First-principles data

Formula & Symmetry & Case & Method & Remark & Result & measured \\
\hline
LaZrCo2 & P4/mmm & - & MACE-MPA-0 (machine-learned potential) & - & elastic stiffness constant C$_{44}$ 8.41 GPa; polycrystalline Poisson's ratio ν (Hill average) 0.397 & - \\
AlGaNSb & R3m & - & PET-OMAD-S (machine-learned potential) & without LO-TO splitting & highest optical phonon frequency at Γ 681 cm-1 & - \\
Hg4ZnSe2Te3 & R3m & -3% biaxial strain in the (11-20) plane, other dimensions held & LDA & - & computed E$_{gap}$ 0.00 eV & - \\
Cu$_{3}$Rh$_{2}$ & R$\bar{3}$m & (0001)-plane biaxial strain: +0.5% & r2SCAN+SOC & - & electronic density of states near the Fermi level (within about 0.2 eV) 0.850 states/eV per atom; E$_{strain}$ 0.811 meV atom⁻¹; mean in-plane stress σ$_{∥}$ (positive = tensile) 1.921 GPa & - \\
LuLa$_{3}$Se$_{4}$F$_{4}$ & Imm2 & - & PET-MAD-S 1.6 (machine-learned potential) & - & formation energy per atom -3.21 eV per atom & - \\
GaCu$_{2}$Pt & P4/mmm & - & MACE-MPA-0 (machine-learned potential) & - & formation energy per atom -0.33 eV per atom & - \\
BiTaNa$_{2}$O$_{6}$ & R3 & (10$\bar{1}$0)-plane biaxial strain: +0.8% & DD-r2SCANH & - & computed E$_{gap}$ 3.15 eV & - \\
Ni$_{3}$IrY$_{2}$ & R$\bar{3}$m & with the lattice vectors of Sc$_{2}$IrNi$_{3}$ & HISS & - & electronic density of states near the Fermi level (within about 0.2 eV) 0.579 states/eV per atom & - \\
C15 NbCr2 & Fd-3m & +1.2% uniaxial strain along [110] & HSE06 & - & computed E$_{gap}$ 0.00 eV & - \\
GaMg$_{3}$ & Pm$\bar{3}$m & - & HSEsol & - & lowest Γ-point phonon frequency excluding acoustic modes (imaginary reported as negative) 136.7 cm-1 & - \\
hafnium tin carbide MAX phase & - & - & HSE06 & - & formation energy per atom -0.86 eV per atom & - \\
In$_{2}$NiZr$_{6}$ & P$\bar{6}$2m & - & r²SCAN & without LO-TO splitting & highest optical phonon frequency at Γ 209 cm-1 & - \\
InAuPdHf & Imm2 & - & HSE06 & - & computed E$_{gap}$ 0.00 eV & - \\
V5Ru & Cmmm & +1.5% biaxial strain in the (100) plane & PET-OMAD-S (machine-learned potential) & without LO-TO splitting & highest optical phonon frequency at Γ 300 cm-1 & - \\
GaRuZr & P$\bar{6}$2m & - & PBEsol & - & resistivity ρ at 300 K 70.9 μΩ-cm & - \\
ordered Ga$_{0.5}$Al$_{0.5}$Sb & Pmm2 & - & PET-OMAD-S (machine-learned potential) & - & G$_{VRH}$ 27.67 GPa; E$_{VRH}$ 69.65 GPa; polycrystalline Poisson's ratio ν (Hill average) 0.259; empirically predicted hardness H$_{V}$ 4.178 GPa; polycrystalline longitudinal sound velocity 4.165 km s⁻¹; v$_{t}$ (polycrystal) 2.376 km s⁻¹ & Ga0.5Al0.5Sb (alloy, F-43m): Knoop hardness = 335 kgf/mm² (polycrystal) \\
SnFBr & C2/m & at p = 4 GPa & LDA & - & lowest Γ-point phonon frequency excluding acoustic modes (imaginary reported as negative) 37.03 cm-1 & - \\
Mg2Sc6BO & Fm-3m & - & SevenNet-0 (machine-learned potential) & - & V/N 19.8 Å3/atom & - \\
AuMgCu2 & P4/mmm & - & r²SCAN & - & formation energy per atom -0.20 eV per atom & - \\
Ag$_{2}$SrGeS$_{2}$Se$_{2}$ & C2 & - & HSE06 & - & m$_{e}$* 0.22 m_0 & - \\
AuRb$_{2}$Cs$_{2}$Br$_{3}$ & Cmmm & - & optB86b-vdW & - & computed E$_{gap}$ 3.39 eV & - \\
indium monoantimonide & - & uniaxial [110] strain of +1% & PET-OMAD-S+D3(BJ) (machine-learned potential) & without LO-TO splitting & highest optical phonon frequency at Γ 183 cm-1 & unstrained InSb (zinc blende, F-43m): highest zone-centre phonon = 180 cm⁻¹ (Raman spectroscopy) \\
Ca$_{2}$TeI$_{2}$ & R$\bar{3}$m & - & optB88-vdW & without LO-TO splitting & highest optical phonon frequency at Γ 223 cm-1 & - \\
SnAgSb & P3m1 & - & PBEsol & - & lowest Γ-point phonon frequency excluding acoustic modes (imaginary reported as negative) 89.62 cm-1 & - \\
BeMg3S4 & Cm & - & SevenNet-l3i5 (machine-learned potential) & - & G$_{VRH}$ 24.24 GPa; E$_{VRH}$ 64.42 GPa; highest zone-center phonon frequency of the computed cell 551.0 cm-1; polycrystalline Poisson's ratio ν (Hill average) 0.329; polycrystalline longitudinal sound velocity 6.730 km s⁻¹; v$_{t}$ (polycrystal) 3.400 km s⁻¹ & - \\
cadmium thiogallate (CdGa$_{2}$S$_{4}$) & - & - & PBEsol & - & formation energy per atom -0.71 eV per atom & - \\
PbSn$_{3}$Co$_{2}$ & Fmm2 & - & PET-OMat-S (machine-learned potential) & - & V/N 19.3 Å3/atom & - \\
niobium diarsenide & C2/m & (100)-plane biaxial strain: -3% & r²SCAN & without LO-TO splitting & highest optical phonon frequency at Γ 305 cm-1 & unstrained NbAs2 (monoclinic, C2/m): highest zone-centre phonon = 300 cm⁻¹ (single crystal, 10 K, polarized Raman scattering) \\
Sn$_{2}$AgSb & R$\bar{3}$m & - & PBEsol & - & electronic density of states near the Fermi level (within about 0.2 eV) 0.430 states/eV per atom; mean Fermi speed 9.495 10⁵ m/s; G$_{VRH}$ 17.56 GPa; E$_{VRH}$ 48.15 GPa; elastic stiffness constant C$_{11}$ 87.03 GPa; elastic stiffness constant C$_{12}$ 43.28 GPa & - \\
MgCd2InPd6Si2 & R3m & - & HSE06 & - & V/N 16.4 Å3/atom & - \\
Pb$_{5}$SnPt$_{6}$ & R32 & (0001)-plane biaxial strain: -2.25% & PBEsol & - & lowest Γ-point phonon frequency excluding acoustic modes (imaginary reported as negative) 51.99 cm-1 & - \\
KPtO6I & P312 & - & r2SCAN+D3(BJ) & doubtful: it includes the strain energy of another functional's geometry & formation energy per atom -0.84 eV per atom & - \\